Simulation summary

Formula; Space group; System; Functional; Remark; Ionization potential [eV]; expt.
SnBiSbTe4; -; two-dimensional (2D) nanosheet; HSEsol; doubtful; 5.42; -
HfO2; P42/nmc; (100) surface, 3.5 Å film; HSE06@PBE; -; 7.30; -
LiC(010) slab; Immm; 7.2 Å thick film; PBEsol; -; 6.16; -
Pb2SnSeTe2(100) slab; Imm2; 8.9 Å thick film; HSE06; -; 4.69; -
AgCuGeSe3(010) slab; Cm; 8.2 Å thick film; PBE+D3; -; 5.10; -
α-quartz SiO2; P3221; (0001) surface, 7.3 Å film; PBE+D4; -; 8.57; SiO2 (amorphous): ionisation energy = 9.4 eV
NbMoReS6; Cm; two-dimensional (2D) nanosheet, 3L; r²SCAN+D3(BJ); doubtful; 5.35; -
BiNbTe4(110) slab; Imma; 5.7 Å thick film; HSE06; -; 4.87; -
AlP (aluminum phosphide); -; film with its surfaces parallel to the (110) planes, about 8 Å thick, with arsenic in place of the outermost phosphorus; HSE06; -; 5.95; -
Sc2F3Br3; -; point defect Te_{Br} in a sheet, 1 of 12 replaced; HSE03; doubtful; 5.79; -
In2AlP2As(11-20) slab; P3m1; 4.2 Å thick film; RPBE; -; 5.34; -
Ge (germanium); -; (001) facet, slab thickness 14.4 Å, H-passivated; HSE06; -; 4.92; -
MnTiI6; R3; sheet, 1 layer; rev-vdW-DF2; -; 5.66; -
GeSi4C(11-20) slab; P3m1; 3.6 Å thick film; PBE; -; 4.79; -
ZrGeTe(100) slab; P4/nmm; 7.7 Å thick film; r2SCAN; -; 4.60; -
orthorhombic bismuth selenide; -; two-dimensional (2D) nanosheet, 2L; r²SCAN+D3(BJ); -; 5.50; -
Bi2Sb2Se3Te3; -; sheet; LDA; -; 5.57; -
InScO3; C2/m; (100) surface, 17.2 Å film; PBEsol; -; 6.20; -
InGa2PAs2(11-20) slab; P3m1; 8.1 Å thick film; PBEsol; -; 5.08; -
GaAlP2(11-20) slab; P3m1; 3.8 Å thick film; rSCAN; -; 6.17; -
cuprite (cuprous oxide); -; (111) facet, 4.9 Å thick film; PBEsol; -; 5.25; ionisation energy = 5.62 eV (cuprite, simple cubic, (111) face, 300 K, photoemission with 6 eV laser light)
Pb2SnSe2Te(010) slab; Imm2; 9.3 Å thick film; HSE06@PBE; -; 4.37; -
CuBS2; I-42d; (110) surface, 7.0 Å film; PBEsol; -; 5.39; -
SnO2 (tin dioxide); P3121; (0001) facet, 8.5 Å thick film; HSE06@PBE; -; 8.94; SnO2 (P42/mnm): ionisation energy = 8.6 eV
CuPt-ordered GaAlAs2(11-20) slab; R3m; 10.1 Å thick film; PBEsol; -; 5.16; -
Cd2Be2S3Te(11-20) slab; P3m1; 7.8 Å thick film; PBEsol; -; 5.42; -
CdV2O6 (cadmium metavanadate); C2/m; (010) facet, 7.2 Å thick film; r2SCAN; -; 7.77; -
NaLiSb2Se4(010) slab; Cm; 5.7 Å thick film; LDA; -; 5.10; -
Sn2F3I; Cmcm; (110) surface, 8.1 Å film; PBEsol+D3; -; 5.52; -
In2SeS; -; two-dimensional (2D) nanosheet; PBEsol+D3(BJ); doubtful; 6.13; -
1T-tin diselenide; P-3m1; two-dimensional (2D) nanosheet, 2L; optB88-vdW; -; 6.22; -
MgHgSe2(11-20) slab; R3m; 6.4 Å thick film; r²SCAN+D3(BJ); -; 5.86; -